First-principles data

YBS<sub>3</sub> (C2/m), +2.25% biaxial strain in the (001) plane, other dimensions held / r²SCAN (remark: without LO-TO splitting) / top zone-centre optical mode: 652 cm-1
BaPbGe<sub>2</sub>O<sub>6</sub> (Fm-3m) / MACE-MPA-0 (machine-learned potential) (remark: without LO-TO splitting) / top zone-centre optical mode: 624 cm-1
IrAlS (Pmn2<sub>1</sub>) / PBEsol (remark: without LO-TO splitting) / top zone-centre optical mode: 448 cm-1
Ru<sub>2</sub>ZnAl<sub>3</sub> (Cmmm) / PBEsol (remark: without LO-TO splitting) / top zone-centre optical mode: 366 cm-1
Al<sub>2</sub>CO (R-3m), +2% biaxial strain in the (11-20) plane / r²SCAN (remark: without LO-TO splitting) / top zone-centre optical mode: 752 cm-1
Nb<sub>5</sub>Ru (P4/mmm) / r²SCAN (remark: without LO-TO splitting) / top zone-centre optical mode: 249 cm-1
Ba<sub>2</sub>TiSnO<sub>6</sub> (Fm-3m) / r²SCAN (remark: without LO-TO splitting) / top zone-centre optical mode: 756 cm-1
MnBeZn<sub>2</sub>O<sub>4</sub> (I-42m), -2.4% uniaxial strain along [110] / PET-OMat-S (machine-learned potential) (remark: without LO-TO splitting) / top zone-centre optical mode: 657 cm-1
RbMgZnBO<sub>3</sub>Br<sub>2</sub> (R3) / HSE06 (remark: without LO-TO splitting) / top zone-centre optical mode: 1277 cm-1
KLaSe<sub>2</sub> (P6<sub>3</sub>/mmc) / LDA (remark: without LO-TO splitting) / top zone-centre optical mode: 193 cm-1
In<sub>5</sub>GaP<sub>5</sub>Sb (Pmm2) / PET-MAD-S 1.6 (machine-learned potential) (remark: without LO-TO splitting) / top zone-centre optical mode: 338 cm-1
IBr (Cmcm) / r2SCAN+D3(BJ) (remark: without LO-TO splitting) / top zone-centre optical mode: 183 cm-1
MgGa<sub>2</sub>SiN<sub>4</sub> (I-42m), +3% biaxial strain in the (001) plane / PBEsol (remark: without LO-TO splitting) / top zone-centre optical mode: 788 cm-1
Ca3Mg3Ga2 (P-62m) / PBEsol (remark: without LO-TO splitting) / top zone-centre optical mode: 213 cm-1
Zn<sub>5</sub>Se<sub>4</sub>Te (I-4m2), +2% biaxial strain in the (100) plane / PBEsol (remark: without LO-TO splitting) / top zone-centre optical mode: 227 cm-1
Sr<sub>2</sub>FeO<sub>2</sub>F<sub>2</sub> (I4/mmm) / HSE06 (remark: without LO-TO splitting) / top zone-centre optical mode: 484 cm-1
BaSO4 (I41/amd) / PBEsol (remark: without LO-TO splitting) / top zone-centre optical mode: 1069 cm-1 [observed: BaSO4 (Pnma): highest zone-centre phonon 1167 cm⁻¹ (Raman)]
Ir<sub>2</sub>AgAuSn<sub>8</sub> (I4/mmm), +4.5% shear strain between [001] and [100] / r²SCAN (remark: without LO-TO splitting) / top zone-centre optical mode: 169 cm-1
3R-TaS<sub>2</sub>, -1% uniaxial strain along [0001] / rVV10 (remark: without LO-TO splitting) / top zone-centre optical mode: 386 cm-1 [observed: unstrained TaS2 (2H, P63/mmc): highest zone-centre phonon 400 cm⁻¹ (Raman spectroscopy)]
NiGeF6 (R-3) / MACE-MPA-0 (machine-learned potential) (remark: without LO-TO splitting) / top zone-centre optical mode: 620 cm-1
BaPtSi<sub>3</sub> (I4mm) / r²SCAN (remark: without LO-TO splitting) / top zone-centre optical mode: 335 cm-1
Zr<sub>2</sub>Ti<sub>2</sub>SnSb (I4mm) / r²SCAN (remark: without LO-TO splitting) / top zone-centre optical mode: 297 cm-1
1T-TiS<sub>2</sub> (P-3m1), +1.2% shear strain between [1-100] and [11-20] / r2SCAN+D3(BJ) (remark: without LO-TO splitting) / top zone-centre optical mode: 380 cm-1
LaScSe<sub>2</sub> (R3m) / HSE06 (remark: without LO-TO splitting) / top zone-centre optical mode: 240 cm-1
Gd3CoSn (Pm-3m) / PET-OMat-S (machine-learned potential) (remark: without LO-TO splitting) / top zone-centre optical mode: 165 cm-1
CoCN<sub>2</sub> (P6<sub>3</sub>/mmc), -3% biaxial strain in the (0001) plane / HSE06 (remark: without LO-TO splitting) / top zone-centre optical mode: 2053 cm-1
RbAlF<sub>4</sub> (P4/mmm) / r²SCAN (remark: without LO-TO splitting) / top zone-centre optical mode: 676 cm-1
MgZn3S2Se2 (Cmm2) / PBEsol (remark: without LO-TO splitting) / top zone-centre optical mode: 351 cm-1
SnSi6C (Pm), -0.75% biaxial strain in the (100) plane / PBEsol (remark: without LO-TO splitting) / top zone-centre optical mode: 737 cm-1
SbB<sub>3</sub>As<sub>4</sub> (P-4m2) / PBEsol (remark: without LO-TO splitting) / top zone-centre optical mode: 722 cm-1
Na<sub>4</sub>RaP<sub>2</sub> (R-3m), -3% uniaxial strain along [1-100] / r²SCAN (remark: without LO-TO splitting) / top zone-centre optical mode: 262 cm-1
GaPbIO<sub>6</sub> (P312) / PBEsol (remark: without LO-TO splitting) / top zone-centre optical mode: 665 cm-1